DFT results

We ran RPBE on TaSiC2(11-20) (P6_3mc) (6.4-Å-thick slab) and found that its work function is 3.83 eV.
When Al4Zr3HfN8 (P-3m1) is calculated with PET-OMat-S (machine-learned potential), the volume is 10.6 Å³/atom.
When an atomically thin sheet of MoWS4 (Pmmn) (layer number N = 1) is calculated with PBE0@PBE, the theoretical band gap is 2.98 eV. Experiment gives MoWS4 (alloy, P63/mmc) a band gap of 2.2 eV (1 layer, 300 K, scanning tunnelling spectroscopy).
We ran rev-vdW-DF2 on a neutral Co vacancy (V_Co) in Co3Ti3Ge2Si (P3) (27-atom supercell, referenced to the pure elements) (remark: doubtful: it includes the strain energy of another functional's geometry) and found that its formation energy is 1.63 eV.